First-principles data

BaZrPI [R3m]; DFT (PBEsol); volume 27.9 Å³ per atom
3R-GaSe, uniaxial [11-20] strain of +1%; rev-vdW-DF2; volume 25.0 Å³ per atom [measured: unstrained GaSe (P63/mmc): volume 24.13 Å³/atom (diffraction)]
FeHfBC [P4/nmm, #129], +3% (001) biaxial strain; PET-OMat-S (machine-learned potential) (remark: not the ground state); volume 11.1 Å³ per atom
CaFeF5 [Immm]; DFT (PBEsol) (remark: doubtful: it relaxed to a cell whose proportions differ from the given one's by over 8%); volume 14.8 Å³ per atom [measured: CaFeF5 (P21/c): volume 14.11 Å³/atom (diffraction)]
CaO2 [I41/amd, #141]; DFT-LDA; volume 16.0 Å³ per atom
IrFe4Ti [F-43m, #216], uniaxial [001] strain of -1.2%; MACE-MPA-0 (machine-learned potential); volume 12.7 Å³ per atom
Cr4Mo2NbZrC4 [I4mm, #107]; HSE06 hybrid DFT; volume 11.3 Å³ per atom
tetragonal CaTiO3 [I4/mcm], -1.5% uniaxial strain along [001]; DFT (PBEsol); volume 11.0 Å³ per atom [measured: unstrained CaTiO3 (I4/mcm): volume 11.76 Å³/atom (298 K, diffraction)]
GaNbZr [I4/mmm, #139], uniaxial [110] strain of +2%; PET-OMAD-S (machine-learned potential); volume 18.7 Å³ per atom
NbTaMn [P3m1, #156]; DFT (PBEsol); volume 15.2 Å³ per atom
C13H12N2O2 [P-1, #2], +0.8% (001) biaxial strain; r2SCAN+D3(BJ); volume 9.3 Å³ per atom [measured: unstrained C13H12N2O2 (P-1): volume 10.06 Å³/atom (298 K, diffraction)]
Y2SiCrO8 [I-4, #82]; WC; volume 11.2 Å³ per atom